Simulation summary

W (space group Im-3m) was studied in PBE, where its V/N equals 16.0 Å³ per atom. Experiment gives it a volume of 15.85 Å³/atom (298 K, diffraction).